{"formula": "KCuWS4", "sg": "No. 82", "xc": "DFT (r2SCAN)", "V/N [Å^3/atom]": 25.3}
{"formula": "Cr3Nb2WO12", "sg": "No. 109", "xc": "r2SCAN+U", "V/N [Å^3/atom]": 10.8}
{"formula": "Zr2Co2NiCuIn2", "sg": "No. 115", "xc": "DFT (r2SCAN)", "V/N [Å^3/atom]": 15.8}
{"formula": "Cr7Ge", "sg": "I4/mmm", "xc": "DFT (r2SCAN)", "V/N [Å^3/atom]": 13.0}
{"formula": "Ca4AuSb3", "sg": "No. 11", "xc": "DFT (r2SCAN)", "V/N [Å^3/atom]": 29.7}
{"formula": "ZnPtO2", "sg": "No. 131", "xc": "DFT (r2SCAN)", "V/N [Å^3/atom]": 12.5}
{"formula": "InTaF8", "sg": "No. 147", "xc": "r2SCAN+rVV10", "V/N [Å^3/atom]": 13.2}
{"formula": "Ca3WInAs5", "sg": "No. 8", "xc": "DFT (r2SCAN)", "V/N [Å^3/atom]": 25.2}
{"formula": "Ca3IrO6", "sg": "No. 14", "xc": "DFT (r2SCAN)", "V/N [Å^3/atom]": 12.8}
{"formula": "Mg2SnMoSe6", "sg": "No. 2", "xc": "r2SCAN+rVV10", "V/N [Å^3/atom]": 23.2}
{"formula": "Mg3TiO5", "sg": "No. 63", "xc": "DFT (r2SCAN)", "V/N [Å^3/atom]": 10.3}
{"formula": "TlCuFe2Se2S2", "sg": "No. 119", "xc": "DFT (r2SCAN)", "V/N [Å^3/atom]": 21.7}
{"formula": "boron(III) fluoride (BF3)", "sg": "No. 176", "lab value": "BF3 (P-1): volume = 14.54 Å³/atom (diffraction)", "xc": "r2SCAN+rVV10", "V/N [Å^3/atom]": 12.0}
{"formula": "TaNb7Mn16Sn8", "sg": "No. 216", "xc": "DFT (r2SCAN)", "V/N [Å^3/atom]": 16.9}
{"formula": "LiCuO2", "sg": "No. 166", "xc": "r2SCAN+U", "V/N [Å^3/atom]": 8.6}
{"formula": "Zn3NiS5", "sg": "No. 31", "xc": "r2SCAN+rVV10", "V/N [Å^3/atom]": 18.0}
{"formula": "Ba5Ru2O9(O2)", "sg": "No. 15", "xc": "DFT (r2SCAN)", "V/N [Å^3/atom]": 15.5}
{"formula": "FeAl15C12", "sg": "No. 160", "xc": "DFT (r2SCAN)", "V/N [Å^3/atom]": 11.5}
{"formula": "indium orthovanadate (InVO4)", "sg": "No. 30", "lab value": "InVO4 (Cmcm): volume = 13.53 Å³/atom (diffraction)", "xc": "DFT (r2SCAN)", "V/N [Å^3/atom]": 11.4}
{"formula": "Sc(IO3)(SeO4)", "sg": "P1", "xc": "DFT (r2SCAN)", "V/N [Å^3/atom]": 16.4}
{"formula": "Na2MgMn2P2F2", "sg": "No. 64", "xc": "DFT (r2SCAN)", "V/N [Å^3/atom]": 14.8}
{"formula": "Pb4S3F2", "sg": "No. 166", "xc": "r2SCAN+rVV10", "V/N [Å^3/atom]": 23.8}
{"formula": "Mg4VO5", "sg": "No. 12", "xc": "r2SCAN+U", "V/N [Å^3/atom]": 9.5}
{"formula": "PNTe", "sg": "No. 189", "xc": "r2SCAN+rVV10", "V/N [Å^3/atom]": 22.4}
{"formula": "Si3O4N2H2", "sg": "No. 9", "xc": "r2SCAN+rVV10", "V/N [Å^3/atom]": 11.5}
{"formula": "HfTaMoSe6", "sg": "P-1", "xc": "r2SCAN+rVV10", "V/N [Å^3/atom]": 23.0}
{"formula": "MgRu3Sb3", "sg": "No. 6", "xc": "r2SCAN+rVV10", "V/N [Å^3/atom]": 18.4}
{"formula": "NiAgZnBi2", "sg": "No. 129", "xc": "r2SCAN+rVV10", "V/N [Å^3/atom]": 20.2}
{"formula": "Ga2TiS5", "sg": "No. 14", "xc": "r2SCAN+rVV10", "V/N [Å^3/atom]": 21.6}
{"formula": "CuAuSe", "sg": "No. 63", "xc": "r2SCAN+rVV10", "V/N [Å^3/atom]": 19.7}
{"formula": "CaMnTiN3", "sg": "No. 9", "xc": "DFT (r2SCAN)", "V/N [Å^3/atom]": 13.4}
{"formula": "Ag3ScGeO5", "sg": "No. 2", "xc": "DFT (r2SCAN)", "V/N [Å^3/atom]": 13.1}